compound & symmetry & system & theory & result & observed \\
\hline
CBr2Te4 & Pna2_1 & - & LDA & computed Eg (direct) 0.765 eV & - \\
coesite (SiO2) & C2/c & - & HSE06 & computed Eg (direct) 7.840 eV; reciprocal of the direction-averaged inverse hole effective mass 3.859 m0 & SiO2 (P42/mnm): optical gap 8.75 eV (single crystal, 290 K, optical absorption threshold) \\
Y3AsS3 & Cm & same cell size and shape as In3AsS3 & sX-LDA & computed Eg (direct) 1.931 eV; median photon energy of the optical transitions 5.193 eV & - \\
Ag2SnWO6 & R3 & - & M06-HF & computed Eg (direct) 10.03 eV & - \\